Calculated properties

When BaCuO2 (P4/nmm) is calculated with PBEsol, the magnetic moment is 0.03 μB/atom.
When CdIrF6 (R-3) (on the lattice of HgIrF6) is calculated with SevenNet-0 (machine-learned potential), the shear modulus (Hill average) is 10.66 GPa, the Young's modulus (Hill average) is 24.81 GPa, the elastic constant C11 is 20.30 GPa, the elastic constant C12 is -1.31 GPa, the elastic constant C13 is 15.60 GPa and the elastic constant C33 is 48.37 GPa.
We ran SOGGA on RuRhPtAl (F-43m) and found that its volume is 13.9 Å³/atom.
We ran WC on Cs4CdIn2Cl12 (R-3m) and found that its calculated band gap is 1.73 eV.
When WPo3Se8 (R-3m) is calculated with r²SCAN+rVV10, the density is 6.961 g/cm³, the mean distance to the nearest neighbour is 2.679 Å, the lattice constant a is 8.059 Å, the lattice constant c is 18.35 Å and the mean distance from the Po site to its 6 nearest neighbours is 2.882 Å.
We ran r2SCAN on YTi2S4I (P4/mmm) (-1% biaxial strain in the (001) plane) and found that its strain normal to the (001) plane is 0.777 %.
When C13H10N4Te5 (C2) (+0.75% biaxial strain in the (010) plane) is calculated with RS-DDH, the calculated band gap is 2.52 eV.
We ran OFR2 on LuFeC2 (P4/nmm) and found that its density of states within about 0.2 eV of the Fermi level is 0.412 states/eV per atom, its spin polarisation near the Fermi level is -47.25 % and its largest spin moment on one atom is 1.018 μB.
Experiment gives Fe3Sn (P63/mmc) a net moment of 1.7 μB/atom (at 2 K, by SQUID magnetometry, on a single crystal). When Fe3Sn (P6_3/mmc) is calculated with PBEsol+SOC, the magnetic moment is 1.64 μB/atom.
We ran HSE06 on FeCuAl (P4/nmm) (spins up-up-down-down) (remark: doubtful) and found that its energy relative to the parallel start is 262.1 meV per Fe atom.
We ran LDA on Hf3SnS7Se (P3m1) (remark: doubtful: it includes the strain energy of another functional's geometry) and found that its formation energy is -1.36 eV/atom.
We ran PET-OMat-S (machine-learned potential) on MgTiTe2 (P63/mmc) and found that its elastic constant C44 is 38.44 GPa, its Poisson's ratio (Hill average) is 0.269, its longitudinal speed of sound in a polycrystal is 4.241 km/s, its transverse speed of sound in a polycrystal is 2.386 km/s and its elastic Debye temperature is 273.5 K.
When Fe6Ga2Al (C2/m) is calculated with r2SCAN, the formation energy is -0.13 eV/atom.
We ran evGW0@r²SCAN on Li2ZrF6 (P-31m) and found that its calculated smallest direct gap is 11.90 eV.
We ran r²SCAN+D3(BJ) on BaAl2PbO6 (R-3) and found that its volume is 14.8 Å³/atom.
When PbGe14Si (P3m1) (at 1 GPa) is calculated with HSE06, the calculated band gap is 0.00 eV.